Calculated properties

Compound; Space group; System; measured; Theory; Remark; Result
monoclinic lutetium niobate (LuNbO4); C2/c; at the lattice parameters of BiNbO4; -; RS-DDH; -; calculated E_g (direct) 5.713 eV
CsMg4P3; P4/mmm; -; -; WC; -; calculated E_g (direct) 1.331 eV
RaMgPH; P3m1; +0.5% biaxial strain in the (0001) plane; -; hybrid DFT (HSE06); -; "calculated E_g (direct) 3.038 eV; strain energy per atom 0.339 meV/atom; average of the two in-plane principal stresses (tension taken as positive) 0.557 GPa"
tetragonal Li2AlBSe4; I-4; -; -; hybrid DFT (HSE06); -; calculated E_g (direct) 3.471 eV
monoclinic rubidium potassium thallium bromide (RbK2TlBr4); P2/m; -; -; TASK; -; calculated E_g (direct) 5.910 eV
rhombohedral potassium hexafluorotantalate (KTaF6); R-3m; at the lattice parameters of TlTaF6; -; hybrid DFT (HSE06); -; calculated E_g (direct) 8.507 eV
rhombohedral PbSnSSe; R3m; at p = 2 GPa; -; hybrid DFT (HSE06); doubtful: the gap is so narrow that the bands may be crossed or inverted; calculated E_g (direct) 0.128 eV
monoclinic barium calcium arsenide (Ba3Ca2As4); C2/m; -; -; hybrid DFT (HSE06); -; calculated E_g (direct) 0.455 eV
trigonal BeZn5S4Te2; P3m1; -; -; r2SCAN+SOC; -; calculated E_g (direct) 0.564 eV
tetragonal germanium disulfide (GeS2); I-42d; -; -; DFT (r2SCAN); -; calculated E_g (direct) 3.165 eV
rhombohedral In2Ga3P3As2; R3m; (11-20) plane strained biaxially by +0.5%; -; AM05; doubtful: the gap is so narrow that the bands may be crossed or inverted; calculated E_g (direct) 0.079 eV
tetragonal cesium magnesium antimonide (CsMgSb); P4/nmm; -; -; DD-r2SCANH; -; calculated E_g (direct) 1.767 eV
tetragonal potassium magnesium fluoride (K3Mg2F7); I4/mmm; -; -; hybrid DFT (HSE06); -; calculated E_g (direct) 9.206 eV
rhombohedral Al4P2AsSb; R3m; (0001) plane strained biaxially by +1.5%; -; TASK; -; calculated E_g (direct) 1.853 eV
monoclinic Cd3ZnSe3Te; Cm; -; -; DFT (r2SCAN); -; calculated E_g (direct) 0.913 eV
orthorhombic PbGe3O8; Cmmm; at the lattice parameters of SnGe3O8; -; DFT (r2SCAN); -; calculated E_g (direct) 1.468 eV
monoclinic Cu2SiS3; -; shear strain of +5.4% between the [010] and [100] directions; unstrained Cu2SiS3 (Cc): band gap = 2.56 eV (powder); PBEsol+D3(BJ); -; calculated E_g (direct) 1.175 eV
HgTl2PbBr4; C2/m; -2.25% biaxial strain in the (010) plane, other dimensions held; -; PBEsol+D3(BJ); -; calculated E_g (direct) 1.937 eV
NiSe6Br2; P-1; on the lattice of PdSe6Br2; -; PBE0; -; calculated E_g (direct) 2.531 eV
thortveitite-type scandium pyrogermanate; C2/m; -; -; DSH+SOC; -; calculated E_g (direct) 8.012 eV
trigonal yttrium gallium nitride (YGaN2); P3m1; at the lattice parameters of YAlN2; -; DFT-PBEsol; -; calculated E_g (direct) 1.404 eV
monoclinic Pb3S2Se; C2/c; -; -; r2SCAN+rVV10; -; calculated E_g (direct) 0.582 eV
NaSrP; R-3m; -; -; PBE0-1/3; -; calculated E_g (direct) 2.662 eV
monoclinic zinc zirconium oxide (Zn2Zr3O8); C2/m; -; -; PBE0; -; calculated E_g (direct) 5.995 eV
monoclinic magnesium tungsten selenide (MgWSe4); C2/c; -; -; DFT (r2SCAN); -; calculated E_g (direct) 0.377 eV
GaAl4P5; I-4; -0.5% biaxial strain in the (110) plane; -; TM; -; calculated E_g (direct) 1.998 eV
cubic LiLuNiSn intermetallic; F-43m; under biaxial strain of +2% in the (001) plane, other dimensions fixed; -; hybrid DFT (HSE06); -; "calculated E_g (direct) 0.991 eV; strain energy per atom 8.497 meV/atom; average of the two in-plane principal stresses (tension taken as positive) 3.880 GPa"
orthorhombic ordered Sc0.25Al0.75N; Amm2; -; -; hybrid DFT (HSE06); -; calculated E_g (direct) 4.393 eV
2H-silicon carbide; P63mc; shear strain of +1.5% between the [1-100] and [11-20] directions; unstrained SiC (cubic, F-43m): smallest direct gap = 6.0 eV (300 K); DD-r2SCANH; -; calculated E_g (direct) 5.398 eV
trigonal TiZr2S3Se3; P3m1; at the lattice parameters of HfZr2S3Se3; -; vdW-DF3-opt2; -; calculated E_g (direct) 0.333 eV
tetragonal rubidium sodium copper selenide (RbNa2CuSe2); I4mm; -; -; DFT (LDA); -; calculated E_g (direct) 1.830 eV
monoclinic silver gold sulfide (AgAuS); P21/m; (100) plane strained biaxially by -1%; -; r2SCAN+D3(BJ); -; calculated E_g (direct) 0.485 eV